DFT results

W₃MoO₁₂ [P4, No. 75], -3% biaxial strain in the (001) plane, other dimensions held by PET-OMAD-S (machine-learned potential) (remark: without LO-TO splitting) → highest phonon wavenumber at q = 0 (without LO–TO splitting) 1062 cm⁻¹
YLuTa₂O₈ [P2, No. 3] by SevenNet-l3i5 (machine-learned potential) (remark: without LO-TO splitting) → highest phonon wavenumber at q = 0 (without LO–TO splitting) 792 cm⁻¹
B1 zirconium mononitride by SevenNet-0 (machine-learned potential) (remark: without LO-TO splitting) → highest phonon wavenumber at q = 0 (without LO–TO splitting) 334 cm⁻¹
K₃NaCr₂O₈ [P3̄m1, No. 164], at 6 GPa by PBE (remark: without LO-TO splitting) → highest phonon wavenumber at q = 0 (without LO–TO splitting) 991 cm⁻¹ [expt.: K3NaCr2O8 (P-3m1) at ambient pressure: highest zone-centre phonon = 943.5 cm⁻¹ (powder, 297 K, infrared absorption)]
Al₂NP [P3m1, No. 156], on the lattice of Ga2NP by MACE-MPA-0 (machine-learned potential) (remark: without LO-TO splitting) → highest phonon wavenumber at q = 0 (without LO–TO splitting) 592 cm⁻¹
Ca₃PSb [Pmm2, No. 25] by PET-MAD-S 1.6 (machine-learned potential) (remark: without LO-TO splitting) → highest phonon wavenumber at q = 0 (without LO–TO splitting) 282 cm⁻¹
indium monoselenide [I4/mcm, No. 140] by vdW-DF-C09 (remark: without LO-TO splitting) → highest phonon wavenumber at q = 0 (without LO–TO splitting) 227 cm⁻¹ [expt.: InSe (γ (3R), R3m): highest zone-centre phonon = 225 cm⁻¹ (single crystal, A1 nonpolar mode, Raman scattering)]
In₄AlN₂As₃ [C2, No. 5] by PBEsol (remark: without LO-TO splitting) → highest phonon wavenumber at q = 0 (without LO–TO splitting) 624 cm⁻¹
zincblende hafnium monocarbide [F4̄3m, No. 216] by SevenNet-l3i5+D3(BJ) (machine-learned potential) (remark: without LO-TO splitting) → highest phonon wavenumber at q = 0 (without LO–TO splitting) 484 cm⁻¹
RbMg₂AsS [I4̄m2, No. 119] by PBE (remark: without LO-TO splitting) → highest phonon wavenumber at q = 0 (without LO–TO splitting) 397 cm⁻¹
Hf₃GeO₈ [P4̄2m, No. 111], on the lattice of Hf3ZrO8 by r2SCAN (remark: without LO-TO splitting) → highest phonon wavenumber at q = 0 (without LO–TO splitting) 726 cm⁻¹
Hf₂PbSiO₈ [I4̄m2, No. 119] by MACE-MPA-0+D3(BJ) (machine-learned potential) (remark: without LO-TO splitting) → highest phonon wavenumber at q = 0 (without LO–TO splitting) 912 cm⁻¹
germanium(IV) sulfide [P4₂/nmc, No. 137] by r²SCAN+D3(BJ) (remark: without LO-TO splitting) → highest phonon wavenumber at q = 0 (without LO–TO splitting) 473 cm⁻¹
MgCoSn₂H₆ [Amm2, No. 38] by MACE-MPA-0 (machine-learned potential) (remark: doubtful: it relaxed to a cell whose proportions differ from the given one's by over 8%; without LO-TO splitting) → highest phonon wavenumber at q = 0 (without LO–TO splitting) 2690 cm⁻¹
InGaSb2 [P3m1], at 1 GPa by PET-OMat-S (machine-learned potential) (remark: without LO-TO splitting) → highest phonon wavenumber at q = 0 (without LO–TO splitting) 196 cm⁻¹
SnHg₃Se₂Te₂ [C2/m, No. 12] by MACE-MPA-0 (machine-learned potential) (remark: without LO-TO splitting) → highest phonon wavenumber at q = 0 (without LO–TO splitting) 155 cm⁻¹